Calculations on Co2Ni2GeSi3 (Pm) (-1% biaxial strain in the (001) plane) with vdW-DF yield a volume of 12.9 Å3/atom.

With RPBE, we obtain for Hf2ZrWN4 (P3m1, trigonal) (at 5 GPa) a N(E) within ~0.2 eV of E_F of 0.378 states/eV per atom.

With r2SCAN meta-GGA, we obtain for Pb2ZrTiO6 (lead zirconate titanate 50/50) (P4mm, tetragonal) a unit-cell parameter a of 4.011 Å, a c-axis length of 8.492 Å, a theoretical density of 7.894 g/cm³, a mean distance to the closest neighbouring atom of 2.070 Å, a shortest O–neighbor distance in the first coordination shell of 1.774 Å and a longest O–X distance (X = first-shell neighbor) of 2.235 Å.

Calculations on LaYO3 (lanthanum yttriate) (R-3c, rhombohedral) (at 2 GPa) with PET-OMAD-S (machine-learned potential) yield a volume of 15.2 Å3/atom.

With LAK, we obtain for GaVO4 (gallium orthovanadate) (Cmmm, orthorhombic) a directionally averaged hole effective mass (harmonic mean) of 1.861 m₀.

With PET-OMat-S (machine-learned potential), we obtain for KTlH4N2 (Pm, monoclinic) a formation energy per atom of -0.23 eV atom⁻¹.

With DFT-LDA, we obtain for Si3N4 (trisilicon tetranitride) (Fd-3m, cubic) (on the lattice of Ge3N4) a calculated energy band gap of 2.60 eV. As measured, unstrained Si3N4 (amorphous) has a band gap of 5.0 eV (298 K).

Calculations on TiVO4 (P-42_1m, tetragonal) (+3% uniaxial strain along [110], other dimensions held) with GGA-PBEsol yield a mean distance to the closest neighbouring atom of 1.863 Å, a shortest V–neighbor distance in the first coordination shell of 1.797 Å and a longest V–X distance (X = first-shell neighbor) of 2.039 Å.

With GGA-PBEsol, we obtain for Ti2SiGe (C2/m, monoclinic) a volume of 14.9 Å3/atom.

With GGA-PBEsol, we obtain for Al4P2BiSb (Pmm2, orthorhombic) (-1.2% uniaxial strain along [010]) a volume of 24.9 Å3/atom.

Calculations on tetragonal Be12Ti (+1.5% biaxial strain in the (100) plane) with GGA-PBE (remark: doubtful) yield a strain energy of 3.928 meV/atom.

Calculations on a two-dimensional crystal of SnGeRhVSe6 with GGA-PBE yield a formation energy per atom of -0.37 eV atom⁻¹.

Calculations on trigonal Te (P3121) with GGA-PBE yield a c-axis length of 5.954 Å and a theoretical density of 6.149 g/cm³. Experiment gives Te (P3121) a = 4.456, c = 5.928 Å (293 K, selected value from a critical compilation) and a density of 6.24 g/cm³ (hexagonal-rhombohedral, 293 K).

Calculations on ScSbSe2Te (R3m, rhombohedral) with DFT-LDA yield a directionally averaged hole effective mass (harmonic mean) of 0.684 m₀, a G_H of 23.44 GPa, an E_VRH of 58.70 GPa, a single-crystal elastic constant C11 of 89.07 GPa and a single-crystal elastic constant C12 of 29.63 GPa.

Calculations on a two-dimensional crystal of Ti2Pt2S4Te3Se with WC (remark: doubtful) yield a N(E) within ~0.2 eV of E_F of 0.260 states/eV per atom.

With GGA-PBEsol, we obtain for CaBe3O4 (P-62c, hexagonal) a volume of 9.8 Å3/atom.

With DFT-LDA, we obtain for Co5Pt2Cu (P3m1, trigonal) a volume of 11.7 Å3/atom.

With GGA-PBEsol, we obtain for NaO (P-62m) a formation energy per atom of -1.12 eV atom⁻¹. In the lab, NaO (P-62m) shows a formation enthalpy of -504.6 kJ/mol for Na2O2 (298 K).

With DFT-LDA, we obtain for As2Sb2SeTe5 (Pm, monoclinic) (remark: doubtful: it includes the strain energy of another functional's geometry) a formation energy per atom of -0.06 eV atom⁻¹.

Calculations on V2N (P42/mnm) with GGA-PBE yield a ρ_0 × λ (∥ c) of 8.574 10⁻¹⁶ Ω m².

Calculations on ZrSi3C2Ge2 (P3m1) with r2SCAN meta-GGA yield a N(E) within ~0.2 eV of E_F of 0.249 states/eV per atom.

Calculations on TiZrCN (P4/mmm, tetragonal) (+1.5% uniaxial strain along [100]) with SevenNet-0 (machine-learned potential) yield a volume of 11.6 Å3/atom.

With r2SCAN meta-GGA, we obtain for a sheet of HfZrS4 a calculated energy band gap of 1.57 eV.

Calculations on SiC (P-6m2) with GGA-PBEsol yield a volume of 9.0 Å3/atom. When SiC (24-layer polytype, R3m) is measured, the volume is 10.37 Å³/atom (diffraction).

Calculations on CuAu-ordered Ga2PAs (P-4m2) with GGA-PBE yield a calculated lowest direct band-gap energy E_dir of 0.690 eV. In experiments on GaP0.5As0.5 (alloy, F-43m), the smallest direct gap is 2.04 eV (polycrystal, 1e+17 carriers per cm³, 300 K, electroreflectance).

Calculations on In2GeSnO7 (Cm) with PBE0@PBE yield a calculated lowest direct band-gap energy E_dir of 3.958 eV.

With GGA-PBEsol, we obtain for Al4As3Sb (R3m, rhombohedral) (+2.4% biaxial strain in the (10-10) plane) a calculated lowest direct band-gap energy E_dir of 0.322 eV.

With PET-OMat-S (machine-learned potential), we obtain for SrCaAlTaO6 (F-43m, cubic) a bulk elastic modulus of 172 GPa.

With GGA-PBEsol, we obtain for K2WO4 (C2/m) (+1.6% biaxial strain in the (001) plane) (remark: without LO-TO splitting) a highest Γ-point phonon frequency of 921 cm⁻¹. In experiments on unstrained K2WO4 (C2/m), the highest zone-centre phonon is 927 cm⁻¹ (powder, Raman spectroscopy).

Calculations on Mn3Ge (Pm-3m) with revTPSS (remark: doubtful: it includes the strain energy of another functional's geometry) yield a formation energy per atom of -0.14 eV atom⁻¹.

With GGA-PBE, we obtain for Cu2InGaSe4 (C2, monoclinic) a calculated energy band gap of 0.00 eV.

Calculations on Si2CN4 (Aea2) (-2% biaxial strain in the (001) plane) with GFN1-xTB (tight binding) yield an effective mass of electrons of 1.91 m₀.